DFT results

r2SCAN0 predicts that ScInF6 [Fm-3m] has a theoretical energy band gap of 9.8 eV.

HSE06 predicts that Ca2ZnN2 [I4/mmm] has a theoretical energy band gap of 1.6 eV. As measured, it has a band gap of 1.6 eV (crystalline Ca2ZnN2, powder).

HSE06 gives rhombohedral ordered K₁.₅Li₁.₅As [R3̄m, No. 166] a theoretical energy band gap of 1.6 eV.

HSE06 gives kyawthuite (BiSbO₄) a theoretical energy band gap of 4.3 eV.

HSE06 predicts that orthorhombic TaI₂Cl₃ [Pmmn, No. 59] has a theoretical energy band gap of 3.0 eV.

evGW0 predicts that scheelite-type BaMoO₄ has a theoretical energy band gap of 7.0 eV. Experimentally, BaMoO4 (I41/a) has an optical gap of 4.43 eV (at an unstated temperature, by optical absorption, on a single crystal).

r2SCAN gives monoclinic CrFeP₂ [P2₁/m, No. 11] a theoretical energy band gap of 0.0 eV.

HSE06 gives CsHgF [Pnma] a theoretical energy band gap of 2.8 eV.

DD-RSH-CAM with spin-orbit coupling gives orthorhombic Y₃O₃BrCl₂ [Cmme, No. 67] a theoretical energy band gap of 7.2 eV.

HSE06 predicts that orthorhombic LaTh₂O₄N [Imm2, No. 44] has a theoretical energy band gap of 3.1 eV.

PBE predicts that cubic BaN₂ [Pa3̄, No. 205] (non-spin-polarized) has a theoretical energy band gap of 0.0 eV.

HSEsol predicts that trigonal NaAg₃Te₂ [P3̄m1, No. 164] has a theoretical energy band gap of 1.7 eV.

HSE06 gives rhombohedral Tl₃SbSe₃ [R3m, No. 160] a theoretical energy band gap of 0.8 eV.

HSEsol gives cubic Rb₂BiCuCl₆ [Fm3̄m, No. 225] a theoretical energy band gap of 2.1 eV.

HSEsol gives rhombohedral KMg₄P₃ [R3̄m, No. 166] a theoretical energy band gap of 1.8 eV.

r2SCAN predicts that tetragonal Fe₂BeSi₂ [I4mm, No. 107] has a theoretical energy band gap of 0.0 eV.

r2SCAN+rVV10 gives monoclinic TlMgScS₃ [P2/m, No. 10] a theoretical energy band gap of 1.2 eV.

r2SCAN predicts that orthorhombic RbAuTe [Pmma, No. 51] has a theoretical energy band gap of 1.3 eV.

HSE06 predicts that BaReO3N [P21/c] has a theoretical energy band gap of 5.0 eV.

HSE06 predicts that orthorhombic NaLiCrO₄ [Cmcm, No. 63] has a theoretical energy band gap of 4.2 eV.

r2SCAN gives orthorhombic GdTe₃ [Cmcm, No. 63] a theoretical energy band gap of 0.0 eV.

HSE06 predicts that trigonal Zr₃Te₄F₄ [P3m1, No. 156] has a theoretical energy band gap of 1.0 eV.

HSE06 predicts that orthorhombic NaCaVO₄ [Cmcm, No. 63] has a theoretical energy band gap of 5.3 eV.

HSE06 predicts that hexagonal Cs₂CaScBr₆ [P6̄m2, No. 187] has a theoretical energy band gap of 1.3 eV.